* LaCuOTe in #129, same cell size and shape as AcCuOTe: HISS computed E_gap 2.60 eV [experiment: unstrained LaCuOTe (P4/nmm): band gap = 2.4 eV (indirect)]
* Ag2NaInI4 in #10: HSE06 hybrid DFT computed E_gap 1.99 eV
* Ba3NbSn2O9 in #164: HSE06 hybrid DFT computed E_gap 0.00 eV
* Mg2ScWO6 in R3: HSE06 hybrid DFT (remark: doubtful: the run may have ended in a false, metastable or unconverged electronic or spin state) electronic DOS in a window of about ±0.4 eV centered on the Fermi energy 0.420 states/eV per atom
* CrHfWN3 in #156: HSE06 hybrid DFT V/N 9.9 Å^3/atom
* orthorhombic BaSi2 in Pnma, +1.6% biaxial strain in the (010) plane: r2SCAN meta-GGA V/N 30.2 Å^3/atom [experiment: unstrained BaSi2 (Pnma): volume = 29.03 Å³/atom (diffraction)]
* Li2AuBr in #225: vdW-DF3-opt2 electron effective mass 0.14 m₀
* AgAlSe2 in #166: DFT (PBEsol) frequency of the lowest Γ-point optical mode (negative values denote imaginary frequencies) 50.34 cm⁻¹
* Zr2InN in R3m: r2SCAN meta-GGA ρλ perpendicular to the c-axis 16.31 10⁻¹⁶ Ω m², ρ × λ parallel to the c axis 22.92 10⁻¹⁶ Ω m²
* ilmenite-type MgGeO3 in R-3, -3% uniaxial strain along [0001]: r2SCAN0 computed E_gap 7.18 eV [experiment: unstrained MgGeO3 (Pbca): optical gap = 5.68 eV (polycrystal, 295 K, diffuse reflectance)]
* Al2BiPTe4 in P2/m: DFT-LDA (remark: without LO-TO splitting) top zone-centre optical mode 246 cm⁻¹
* Cs2PdSe2 in #71: r2SCAN+D3(BJ)-ATM V/N 32.1 Å^3/atom
* Cd6S5Se in #160: PET-OMAD-S (machine-learned potential) E_f -0.62 eV per atom
* BiTeS in #12, uniaxial ε_[010] = +3.6%, ε⊥ = 0: PET-OMAD-S (machine-learned potential) elastic strain energy 6.255 meV per atom, σ (uniaxial, tension positive) 1.723 GPa
* Mg2HgZnTe4 in #25, biaxial ε∥ = +0.8%, (100) plane: DFT-LDA V/N 32.0 Å^3/atom
* 6H-SiC, biaxial ε∥ = +2.4%, (0001) plane: r2SCAN meta-GGA elastic strain energy 21.78 meV per atom, average in-plane normal stress (+ tensile, − compressive) 13.51 GPa
* Li2GeSiS4 in Fmm2: DFT-LDA electron effective mass 0.34 m₀
* YHf2N3 in #164: HSE06 hybrid DFT electronic DOS in a window of about ±0.2 eV centered on the Fermi energy 0.203 states/eV per atom
* Hf2InAl in #119: r2SCAN meta-GGA electron-phonon resistivity at 300 K 27.5 micro-ohm cm
* BaCaMo2O8 in #82: r2SCAN meta-GGA isotropic aggregate VS 2.536 km s⁻¹, elastic Debye temperature θD 343.5 K
* TiS2 in #136: r2SCAN meta-GGA frequency of the lowest Γ-point optical mode (negative values denote imaginary frequencies) 51.77 cm⁻¹
* CsLiSe in #129: rSCAN elastic stiffness constant C13 13.51 GPa, elastic stiffness constant C33 27.99 GPa, elastic stiffness constant C44 10.37 GPa, isotropic Poisson ratio (VRH) 0.243, longitudinal sound speed in the polycrystalline material 2.980 km s⁻¹, isotropic aggregate VS 1.737 km s⁻¹
* KTaF6 in #166: r2SCAN meta-GGA frequency of the lowest Γ-point optical mode (negative values denote imaginary frequencies) -47.10 cm⁻¹, average high-frequency dielectric constant 2.089, static refractive index n(0) averaged over directions 1.445, birefringence Δn (ne − no) 0.016
* KNa2TlBrCl3 in #6, (001) in-plane biaxial strain of +3%, no out-of-plane cell relaxation: HSE06 hybrid DFT computed minimum vertical band gap 4.756 eV, elastic strain energy 6.354 meV per atom, average in-plane normal stress (+ tensile, − compressive) 1.101 GPa